DFT results

formula & space group & case & measured & theory & remark & result \\
\hline
β-gallium(II) sulfide & - & based on the r²SCAN-rVV10 crystal structure & smallest direct gap 3.05 eV & CAM-B3LYP & - & calculated lowest direct bandgap 5.35 eV \\
hcp zinc & - & - & Debye temperature 327 K (hcp) & HSE06 & - & θ$_{Debye}$ 340 K \\
B19 TiPt & Pmma & - & - & MACE-MPA-0 (a learned potential that was trained on PBE), at its own relaxed structure and not DFT's & - & ΔH$_{f}$ -0.94 eV atom⁻¹ \\
L12 TiRh$_{3}$ & - & - & volume 13.96 Å³/atom (diffraction) & r²SCANh & - & atomic volume 13.8 Å³ per atom \\
Ba1 S2 Sn1 & P2$_{1}$/c & - & volume 28.57 Å³/atom (diffraction) & vdW-DF2 & it relaxed far from the starting structure & atomic volume 33.0 Å³ per atom \\
corundum-type Mg$_{4}$Ta$_{2}$O$_{9}$ & - & - & highest zone-centre phonon 823 cm⁻¹ (powder, 84 K, Raman scattering) & LDA & without LO-TO splitting & highest optical phonon frequency at Γ 819 cm⁻¹ \\
cesium triborate (CsB$_{3}$O$_{5}$) & P2$_{1}$2$_{1}$2$_{1}$ & - & optical gap 7.42 eV (absorption edge) & r²SCAN+D3 & - & calculated lowest direct bandgap 6.18 eV \\
Ho1 Ir1 & Pm-3m & - & - & BLYP & 4f moments left out & net magnetic moment μ 0.00 Bohr magnetons per atom \\
cubic perovskite TlMnCl3 & Pm-3m & - & a = 5.004 Å (G0, cubic perovskite, 300 K) & revTPSS & - & a 4.990 Å \\
cubic Cs$_{2}$KMnF$_{6}$ & - & - & - & HSE06+D3 & - & net magnetic moment μ 0.40 Bohr magnetons per atom \\
spinel cobalt chromite & Fd-3m & - & band gap 2.5 eV (single crystal, 10 K, optical conductivity onset from reflectivity) & HSE06 & - & calculated lowest direct bandgap 3.92 eV \\
yttrium orthovanadate (YVO$_{4}$) & I4$_{1}$/amd & - & - & BEEF-vdW & - & ΔH$_{f}$ -3.08 eV atom⁻¹ \\
Rb & Im-3m & - & volume 87.10 Å³/atom (5 K, diffraction) & PBEsol & - & atomic volume 86.4 Å³ per atom \\
beta-K2SO4-type barium orthosilicate & - & at the r2SCAN geometry & - & RPA & - & cohesive energy 5.86 eV atom⁻¹ \\
thenardite-type cadmium orthosilicate & - & - & bulk modulus 119.5 GPa (thenardite structure, high-pressure structure refinement) & HSE06+D3, Reuss's bound, as under hydrostatic pressure & - & compression modulus 126 GPa \\
Ag2 K1 S3 Sb1 & P-1 & at the r2SCAN geometry & - & LAK & - & calculated band gap 2.23 eV \\
Tl4Nb2S11 & P-1 & - & - & rev-vdW-DF2 & - & ΔH$_{f}$ -0.60 eV atom⁻¹ \\
orthorhombic copper monotelluride & - & - & - & r²SCAN+D3 & - & compressional wave velocity v$_{p}$ 2.79 km s⁻¹; transverse sound velocity 1.58 km s⁻¹; θ$_{Debye}$ 181 K \\
spinel LiTi$_{2}$O$_{4}$ & - & - & - & revPBE & - & m$_{spin}$(Ti) 0.00 μ_B \\
rock-salt lanthanum monoselenide & - & - & formation enthalpy -405 kJ/mol (cubic, 298 K) & BLYP & - & ΔH$_{f}$ -1.99 eV atom⁻¹ \\
hafnium germanate (HfGeO$_{4}$) & I4$_{1}$/a & - & bulk modulus 242 GPa (high-pressure angle-dispersive powder X-ray diffraction) & r²SCAN0 & - & compression modulus 255 GPa \\
NaVSi2O6 & C2/c & - & - & r²SCAN0 & - & ΔH$_{f}$ -3.03 eV atom⁻¹ \\
double hexagonal close-packed lanthanum & - & - & bulk modulus 24.3 GPa (300 K) & rev-vdW-DF2 & - & compression modulus 27 GPa \\
Cl5 Pb2 Rb1 & P2$_{1}$/c & - & - & MS2 & - & a 8.973 Å; unit cell dimension b 8.032 Å; unit cell dimension c 12.596 Å; unit cell parameter beta 90.17 ° \\